{"compound": "Y3Hf3CoHg2", "space_group": "Amm2", "system": "-2.4% uniaxial strain along [010], other dimensions held", "method": "DFT-PBEsol", "electronic DOS in a window of about ±0.2 eV centered on the Fermi energy [states/eV per atom]": 1.278, "total energy per atom referenced to zero strain [meV/atom]": 4.465, "σ (uniaxial, tension positive) [GPa]": -2.622}
{"compound": "alpha-MnS", "space_group": "Fm-3m", "method": "SCAN", "remark": "not the ground state", "electronic DOS in a window of about ±0.2 eV centered on the Fermi energy [states/eV per atom]": 0.252, "average Fermi velocity [10⁵ m/s]": 4.383, "spin polarisation near the Fermi level [%]": 35.43, "maximum spin magnetic moment on a single atom [μ_B]": 4.427, "observed": "ordered moment = 5 μB (α, for Mn, low temperature, neutron diffraction)"}
{"compound": "CoAgO2", "space_group": "P4/mmm, no. 123", "method": "LAK", "remark": "not the ground state", "electronic DOS in a window of about ±0.2 eV centered on the Fermi energy [states/eV per atom]": 0.402, "average Fermi velocity [10⁵ m/s]": 4.660, "spin polarisation near the Fermi level [%]": -30.75, "maximum spin magnetic moment on a single atom [μ_B]": 2.707}
{"compound": "HfVS4", "space_group": "P-6m2", "system": "+1.6% biaxial strain in the (0001) plane", "method": "PBE+D3(BJ)", "electronic DOS in a window of about ±0.2 eV centered on the Fermi energy [states/eV per atom]": 0.339, "spin polarisation near the Fermi level [%]": -50.02, "maximum spin magnetic moment on a single atom [μ_B]": 0.836, "total energy per atom referenced to zero strain [meV/atom]": 6.048, "avg. in-plane stress (+ = tension) [GPa]": 3.148}
{"compound": "SnNbCa2O6", "space_group": "Pmm2, no. 25", "method": "WC", "electronic DOS in a window of about ±0.2 eV centered on the Fermi energy [states/eV per atom]": 0.216}
{"compound": "RuCaO3", "space_group": "I4/mcm, no. 140", "method": "DFT-r2SCAN", "electronic DOS in a window of about ±0.2 eV centered on the Fermi energy [states/eV per atom]": 0.308, "spin polarisation near the Fermi level [%]": -96.83, "maximum spin magnetic moment on a single atom [μ_B]": 1.465}
{"compound": "Al6NbTi", "space_group": "C2/m, no. 12", "system": "-1% (100) biaxial strain", "method": "DFT (LDA)", "electronic DOS in a window of about ±0.2 eV centered on the Fermi energy [states/eV per atom]": 0.308, "total energy per atom referenced to zero strain [meV/atom]": 3.250, "avg. in-plane stress (+ = tension) [GPa]": -3.349}
{"compound": "rocksalt HgS", "system": "at the lattice parameters of CdS", "method": "revPBE", "electronic DOS in a window of about ±0.2 eV centered on the Fermi energy [states/eV per atom]": 0.394, "average Fermi velocity [10⁵ m/s]": 4.810, "polycrystalline shear modulus in the Voigt-Reuss-Hill approximation [GPa]": 24.08, "Hill-averaged Young's modulus [GPa]": 65.98, "second-order elastic constant C44 [GPa]": 21.43, "polycrystalline transverse sound velocity [km s⁻¹]": 1.622, "observed": "unstrained HgS (cinnabar, P3121): transverse speed of sound = 1.27 km/s"}
{"compound": "stannite-type FeCu2GeS4", "method": "DFT-PBEsol", "electronic DOS in a window of about ±0.2 eV centered on the Fermi energy [states/eV per atom]": 0.323, "spin polarisation near the Fermi level [%]": -48.30, "maximum spin magnetic moment on a single atom [μ_B]": 2.980, "observed": "ordered moment = 3.5 μB (for Fe, 4.2 K, powder neutron diffraction)"}
{"compound": "cubic AlPt3", "method": "DFT-PBEsol", "electronic DOS in a window of about ±0.2 eV centered on the Fermi energy [states/eV per atom]": 0.654, "average Fermi velocity [10⁵ m/s]": 3.866}
{"compound": "Ru2CaPbO6", "space_group": "I-42m, no. 121", "system": "uniaxially strained by -2% along [100]", "method": "DFT-PBE", "electronic DOS in a window of about ±0.2 eV centered on the Fermi energy [states/eV per atom]": 0.535, "spin polarisation near the Fermi level [%]": -40.45, "maximum spin magnetic moment on a single atom [μ_B]": 0.941, "total energy per atom referenced to zero strain [meV/atom]": 2.232, "σ (uniaxial, tension positive) [GPa]": -2.996}
{"compound": "ε-SnAg3", "system": "ε = +1.6% along [001], all other strain components zero", "method": "r2SCAN+rVV10", "electronic DOS in a window of about ±0.2 eV centered on the Fermi energy [states/eV per atom]": 0.290}